First-principles data

SevenNet-0+D3(BJ) (machine-learned potential) gives c-boron nitride (-1.5% isotropic strain within the (001) plane) a mean atomic volume of 5.7 Å3/atom. In the lab, unstrained BN (F-43m) shows a volume of 5.91 Å³/atom (diffraction).

PBEsol predicts that Ti2MoCN2 in P3m1 has a mean atomic volume of 9.6 Å3/atom.

PBEsol+D3(BJ) gives GaAl2P2As in P3m1 (+3% biaxial strain in the (0001) plane, other dimensions held) a directional harmonic mean hole mass ⟨1/m_h*⟩⁻¹ of 0.255 m_0, an E_strained − E_unstrained of 23.14 meV atom⁻¹ and a mean in-plane normal stress in the tension-positive convention of 5.566 GPa.

r2SCAN gives orthorhombic tungsten titanium carbide WTiC2 in Pmm2 (remark: without LO-TO splitting) a highest phonon wavenumber at q = 0 (without LO–TO splitting) of 642 1/cm.

PBEsol predicts that cubic lithium zinc phosphide in F-43m (-1.5% [001] uniaxial strain) (remark: without LO-TO splitting) has a highest phonon wavenumber at q = 0 (without LO–TO splitting) of 397 1/cm. Experiment gives unstrained LiZnP (F-43m) a highest zone-centre phonon of 363 cm⁻¹ (Raman scattering).

PBE0@PBE predicts that Na2O in Fm-3m has a calculated minimum direct band gap of 4.184 eV.

LDA gives cubic Al4AsP3 in P-43m a calculated E_gap of 1.12 eV.

r2SCAN predicts that hexagonal lanthanum rhodium boride LaRh3B2 in P6/mmm has a mean atomic volume of 13.7 Å3/atom. Measurements on LaRh3B2 (P6/mmm) find a volume of 13.63 Å³/atom (diffraction).